Calculated properties

Q: What does hybrid DFT (HSE06) give for silver tellurate (Ag<sub>2</sub>TeO<sub>4</sub>) [Pbam]?
A: The calculated E<sub>gap</sub> is 0.92 eV.

Task: estimate the r2SCAN+rVV10 result for K<sub>2</sub>CuNbSe<sub>4</sub> [Fddd].
Answer: energy separation between the two highest valence bands 0.00 eV

Task: estimate the r2SCAN+U shifted to the HSE06 gap result for MnVO<sub>4</sub>·H<sub>2</sub>O [C2/c].
Answer: 589 nm refractive index for polarization 55° off the c-axis 1.92, refractive index along the b axis at 589 nm 2.07 and principal refractive index at 589 nm (33° from a) 2.14

Q: What does r2SCAN+rVV10 shifted to the HSE06 gap give for Ba<sub>2</sub>BiInS<sub>5</sub> [Cmc2<sub>1</sub>]?
A: The index of refraction along a at a wavelength of 589 nm is 2.79, the refractive index along the b axis at 589 nm is 2.64 and the RI at 589 nm (along c) is 2.69.

Q: What does r2SCAN+rVV10 give for C<sub>20</sub>H<sub>26</sub>Cl<sub>4</sub>F<sub>2</sub>N<sub>8</sub>P<sub>4</sub> [P-1]?
A: The enthalpy of formation is -0.26 eV atom⁻¹.

Task: estimate the DFT (r2SCAN) result for La2YCo [Pnma].
Answer: enthalpy of formation 0.01 eV atom⁻¹

Q: What does r2SCAN+U give for Fr<sub>2</sub>KCrF<sub>6</sub> [Fm-3m]?
A: The enthalpy of formation is -3.12 eV atom⁻¹.

Task: estimate the r2SCAN+rVV10 result for NaIn<sub>2</sub>PaBr<sub>8</sub> [P2/m].
Answer: modulus of the indium nuclear quadrupole coupling e²Qq/h 163 MHz and highest ν<sub>NQR</sub>(In) 26.8 MHz

Task: estimate the r2SCAN+rVV10 result for C<sub>2</sub>HAg<sub>2</sub>ClN<sub>2</sub>S<sub>2</sub> [P2<sub>1</sub>/c].
Answer: modulus of the chlorine nuclear quadrupole coupling e²Qq/h 5.20 MHz and highest ν<sub>NQR</sub>(Cl) 2.63 MHz

Q: What does DFT (r2SCAN) give for rhombohedral La₂Pt₆ZnB [R3̄m]?
A: The maximum ρλ over the transport axes is 39.1 ×10⁻¹⁶ Ω m².

Task: estimate the DFT (r2SCAN) result for Ti4RuIr3 [Fmmm].
Answer: wavelength of the dip in R(λ) 640 nm and reflectance at the dip 50 %

Q: What does DFT (r2SCAN) give for Pd<sub>9</sub>Ga<sub>2</sub>Bi [P4/mmm]?
A: The imaginary part of the interband dielectric function at 3 eV is 14 and the imaginary part of the interband dielectric function at 5 eV is 5.4.

Q: What does DFT (r2SCAN) give for Zr3C2As [P63/mmc]?
A: The mean atoms-in-molecules (AIM) charge on Zr is 1.87 e, the mean atoms-in-molecules (AIM) charge on C is -2.11 e and the mean atoms-in-molecules (AIM) charge on As is -1.40 e.

Q: What does DFT (r2SCAN) give for Zn5In [P4/mmm]?
A: The atomic volume is 16.3 Å³ per atom.

Q: What does GW (G0W0 from r2SCAN) give for Ba3PN [P63/mmc]?
A: The calculated E<sub>gap</sub> is 1.54 eV.

Task: estimate the DFT (r2SCAN) result for Cu<sub>4</sub>Au<sub>5</sub>Zn<sub>4</sub> [I4/m].
Answer: stiffness coefficient c<sub>11</sub> 158 GPa, stiffness coefficient c<sub>12</sub> 121 GPa, stiffness coefficient c<sub>13</sub> 125 GPa, stiffness coefficient c<sub>33</sub> 155 GPa, stiffness coefficient c<sub>44</sub> 54.5 GPa and stiffness coefficient c<sub>66</sub> 32.8 GPa

Q: What does DFT (r2SCAN) give for NiCu<sub>2</sub>Zn [I-4m2]?
A: The shear modulus of elasticity is 63.9 GPa, the Young's modulus of elasticity is 170 GPa, the Poisson's ratio is 0.33, the density is 9.05 g cm⁻³, the hydrostatic bulk modulus is 166 GPa and the universal anisotropy index A^U is 1.7.

Q: What does DFT (r2SCAN) give for Zr6MnGe2 [P-62m]?
A: The Zr 4d partial density of states at the Fermi level per eV per Zr atom is 1.01, the Mn 3d partial density of states at the Fermi level per eV per Mn atom is 0.48, the Ge 4s partial density of states at the Fermi level per eV per Ge atom is 0.008 and the Ge 4p partial density of states at the Fermi level per eV per Ge atom is 0.14.

Task: estimate the DFT (r2SCAN) result for Sc4RhCu2Zn [R-3m].
Answer: B<sub>0</sub> 102 GPa

Q: What does DFT (r2SCAN) give for La2Zn2Ga [Cmmm]?
A: The lanthanum 5d occupation number per atom is 2.5, the occupied La 5d band centre relative to E<sub>F</sub> is -1.76 eV, the lanthanum 4f occupation number per atom is 0.2, the occupied La 4f band centre relative to E<sub>F</sub> is -1.04 eV, the zinc 3d occupation number per atom is 9.9 and the occupied Zn 3d band centre relative to E<sub>F</sub> is -7.29 eV.

Task: estimate the DFT (r2SCAN) result for ScTaFe<sub>2</sub> [Fm-3m].
Answer: total magnetic moment per atom 0.00 μ_B/atom

Task: estimate the r2SCAN+rVV10 result for Ba<sub>5</sub>OSe<sub>4</sub> [I4].
Answer: stiffness coefficient c<sub>11</sub> 82.0 GPa, stiffness coefficient c<sub>12</sub> 24.0 GPa, stiffness coefficient c<sub>13</sub> 14.3 GPa, stiffness coefficient c<sub>33</sub> 82.6 GPa, stiffness coefficient c<sub>44</sub> 15.5 GPa and stiffness coefficient c<sub>66</sub> 24.7 GPa

Task: estimate the r2SCAN+rVV10 result for Ba<sub>6</sub>N<sub>3</sub>Te [P2<sub>1</sub>/m].
Answer: Ba 5d partial density of states at the Fermi level per eV per Ba atom 0.085, N 2p partial density of states at the Fermi level per eV per N atom 0.048, Te 5s partial density of states at the Fermi level per eV per Te atom 0.001 and Te 5p partial density of states at the Fermi level per eV per Te atom 0.006

Task: estimate the hybrid DFT (HSE06) result for RuTa<sub>4</sub>S<sub>8</sub> [P6<sub>3</sub>/mmc].
Answer: calculated E<sub>g</sub>^SOC 0.00 eV

Q: What does DFT (r2SCAN) give for Ni<sub>3</sub>Cu [Cmmm]?
A: The nickel 3d occupation number per atom is 8.8, the occupied Ni 3d band centre relative to E<sub>F</sub> is -2.10 eV, the copper 3d occupation number per atom is 9.8 and the occupied Cu 3d band centre relative to E<sub>F</sub> is -3.05 eV.

Task: estimate the r2SCAN+rVV10 result for K<sub>2</sub>LaPaS<sub>4</sub> [P2/m].
Answer: total magnetic moment per atom 0.00 μ_B/atom

Q: What does r2SCAN+rVV10 give for Ra3GaN3 [P63/m]?
A: The Ra 6d partial density of states at the Fermi level per eV per Ra atom is 0.003, the Ga 4s partial density of states at the Fermi level per eV per Ga atom is 0.00, the Ga 4p partial density of states at the Fermi level per eV per Ga atom is 0.00 and the N 2p partial density of states at the Fermi level per eV per N atom is 0.045.

Q: What does r2SCAN shifted to the HSE06 gap give for BaCo2P2 [P3221]?
A: The calculated E<sub>onset</sub> − E<sub>g</sub> is 0.11 eV, the E<sub>onset</sub> (direct absorption, α = 10/μm) is 0.72 eV, the 589 nm absorption coefficient due to k-conserving transitions is 85 per μm and the ideal solar cell efficiency for a 0.5 μm thick absorber with direct absorption only is 18.6 %.

Q: What does hybrid DFT (HSE06) give for cotunnite-type stannous chloride?
A: The calculated min. direct gap is 4.16 eV, the calculated E<sub>g</sub>^SOC is 3.86 eV and the calculated lowest direct energy gap with spin–orbit effects is 4.10 eV.
In the lab, it shows a band gap of 3.9 eV (300 K, diffuse reflectance) and a band gap of 3.9 eV.

Task: estimate the r2SCAN+rVV10 shifted to the HSE06 gap result for monoclinic C₁₄H₈AgN₅ [C2/c].
Answer: E<sub>onset</sub> (direct absorption, α = 1/μm) 2.81 eV, calculated E<sub>onset</sub> − E<sub>g</sub> 0.10 eV, E<sub>onset</sub> (direct absorption, α = 10/μm) 4.26 eV, 589 nm absorption coefficient due to k-conserving transitions 0.00 per μm and ideal solar cell efficiency for a 0.5 μm thick absorber with direct absorption only 5.9 %

Q: What does DFT (r2SCAN) give for ZrMnSi [P-62m]?
A: The imaginary part of the interband dielectric function at 0.5 eV is 45, the imaginary part of the interband dielectric function at 0.75 eV is 37, the imaginary part of the interband dielectric function at 1 eV is 34, the imaginary part of the interband dielectric function at 1.25 eV is 25, the imaginary part of the interband dielectric function at 1.5 eV is 24 and the imaginary part of the interband dielectric function at 2 eV is 23.

Task: estimate the r2SCAN+SOC result for CaSn<sub>2</sub>S<sub>3</sub> [I4/mmm].
Answer: r2SCAN gap with SOC 0.32 eV